compound  space group  case  theory  remark  result  measured
Cd8Se3Te5  Pm, #6  In_Cd (site 6 of 8), 6.25% In doping  DFT (LDA)  doubtful  total magnetic moment per cell 0.291 Bohr magnetons; maximum local spin moment 0.050 Bohr magnetons  -
NbW3Se8  Pmm2, #25  neutral Vac_W (site 3 of 3), 24-atom simulation cell  GFN1-xTB (tight binding)  -  N(E) within ~0.4 eV of EF 0.455 states/eV per atom  -
InAl5N6  R3, #146  neutral Vac_N (site 4 of 4), 24-atom simulation cell  DFT (r2SCAN)  -  average outward displacement of the defect's nearest neighbors 0.045 Å; largest displacement of a host atom 0.051 Å  -
FeB-type HfSi  -  -  SevenNet-l3i5 (machine-learned potential)  -  formation enthalpy -0.8 eV per atom  formation enthalpy -34 kcal/mol, or -0.737 eV/atom (298 K, listed as formation energy)
InScZnO4  R3m, #160  neutral Vac_O (next to 1 Sc and 3 Zn), 28-atom simulation cell  DFT (LDA)  -  average outward displacement of the defect's nearest neighbors -0.071 Å; largest displacement of a host atom 0.160 Å  -
In3Ga3PAs5  R3  neutral P-on-In antisite (site 2 of 3), 24-atom cell, from the pure elements  PBE+D4  doubtful: it includes the strain energy of another functional's geometry  E_form 1.6 eV  -
Al5PAs4  I-4, #82  -  SevenNet-0 (machine-learned potential)  -  Hill-averaged shear modulus GH 36.62 GPa; VRH Young's modulus 94.54 GPa; single-crystal elastic constant C11 117.3 GPa; single-crystal elastic constant C12 51.50 GPa; single-crystal elastic constant C13 57.65 GPa; single-crystal elastic constant C33 110.2 GPa  -
Sn2PtS4Se2  -  two-dimensional (2D) nanosheet  hybrid DFT (HSE06)  -  theoretical largest energy gap near the Fermi level 2.334 eV; theoretical highest occupied to lowest unoccupied eigenvalue gap 2.334 eV  -
Mo3WO8  P-6m2, #187  -  PET-OMAD-S+D3(BJ) (machine-learned potential)  -  incompressibility 100 GPa  -
alpha-quartz GeO2(0001) slab  P3_221, #154  9.5 Å thick  DFT-PBEsol  -  electron affinity (EA) 4.9 eV  -
La3LuO6  P3m1  (11-20) surface, 3.9 Å film  DFT-PBE  -  theoretical min. direct gap 2.714 eV  -
K2TaNbO6  Imm2, #44  -  DFT-PBE  -  maximum zone-centre phonon frequency ω_max of the modelled cell 873.0 cm-1; mixing energy relative to KNbO3 and KTaO3 in the Amm2 structure 3.147 meV per atom  -
CsMgCl3  P63/mmc  S substituting for Cl, 1 in 18  DFT (r2SCAN)  -  total magnetic moment per cell 0.999 Bohr magnetons; maximum local spin moment 0.519 Bohr magnetons  -
B27 TiSi(010) slab  -  7.3 Å thick  DFT (r2SCAN)  -  N(E) within ~0.2 eV of EF 0.597 states/eV per atom  -
PbSiGe2(11-20) slab  R3m, #160  8.3 Å thick  DFT-PBEsol  -  average nearest-neighbor distance 2.489 Å; distance between the top and bottom atomic planes of the slab 7.568 Å; shortest interatomic distance 2.406 Å  -
HfZrO4(110) slab  I4_1/a, #88  7.1 Å thick  MACE-MPA-0 (machine-learned potential)  -  surface energy γ 0.9 J m-2  -
Ni4SiGeO8  F-43m, #216  -  DFT-PBE  doubtful  maximum local spin moment 1.594 Bohr magnetons  -
Sr4SeS3  Pm-3m, #221  -  DFT-PBEsol  -  aggregate compressional wave velocity VP 4.896 km s⁻¹; isotropic aggregate VS 2.888 km s⁻¹; elastic Debye temperature θD 315.6 K  -
ScGaN2  P4/mmm, #123  -  DFT-PBEsol  -  N(E) within ~0.4 eV of EF 0.033 states/eV per atom  -
Fe2Co3Ni3  Pmmm, #47  -  PET-OMat-S (machine-learned potential)  -  formation enthalpy 0.0 eV per atom  -
CdSb-type ZnAs(100) slab  -  8.6 Å thick  HSE06@PBE  -  theoretical bandgap 1.3 eV  bulk ZnAs (Pbca): band gap 0.9 eV (diffuse reflectance)
W3MoSe4Te4  Pm, #6  neutral Vac_Te (site 1 of 4), 24-atom simulation cell  r²SCAN+rVV10  -  average outward displacement of the defect's nearest neighbors -0.055 Å; largest displacement of a host atom 0.131 Å  -
Si2CGe(11-20) slab  R3m, #160  5.3 Å thick  DFT-PBE  -  N(E) within ~0.2 eV of EF 0.482 states/eV per atom  -
Sc2Ga2AlN5  R-3m, #166  neutral Ga_Al, 40-atom supercell, elemental reference states  PET-MAD-S 1.6 (machine-learned potential)  -  E_form 2.4 eV  -
TiSnTe4(110) slab  Imma, #74  8.5 Å thick  DFT-PBE  -  N(E) within ~0.2 eV of EF 0.386 states/eV per atom  -
K2AgTaS4  Fddd  (010) surface, 16.9 Å film  LAK  doubtful: it includes the strain energy of another functional's geometry  surface energy γ 0.3 J m-2  -
Ge2STe  Cm, #8  Cu_Ge (site 4 of 4), 1-in-16 replacement  DFT (r2SCAN)  doubtful: it includes the strain energy of another functional's geometry  substitution energy 0.1 eV  -
Co2GaAl(110) slab  P4/mmm, #123  6.1 Å thick  DFT (LDA)  doubtful: it includes the strain energy of another functional's geometry  surface energy γ 2.4 J m-2  -
hcp Mg(0001) slab  P6_3/mmc, #194  12.8 Å thick  DFT (LDA)  doubtful: it includes the strain energy of another functional's geometry  surface energy γ 0.6 J m-2  Mg (P63/mmc): mean surface energy 0.79 J/m²
BaSbCl  Cc  (010) surface, 5.3 Å film  DFT-PBE  doubtful: the cells may differ in a second way, such as a distortion that only some of them made, so their differences needn't come from the stated change  work function Φ 3.5 eV  -
Ta2NiSe5  Cmcm, #63  two-dimensional (2D) nanosheet, layer count 1  PBE+D3(BJ)  -  work function Φ 4.9 eV  -
Nb3VC2  P3m1  (11-20) surface, 4.6 Å film  hybrid DFT (HSE06)  -  theoretical bandgap 0.0 eV  -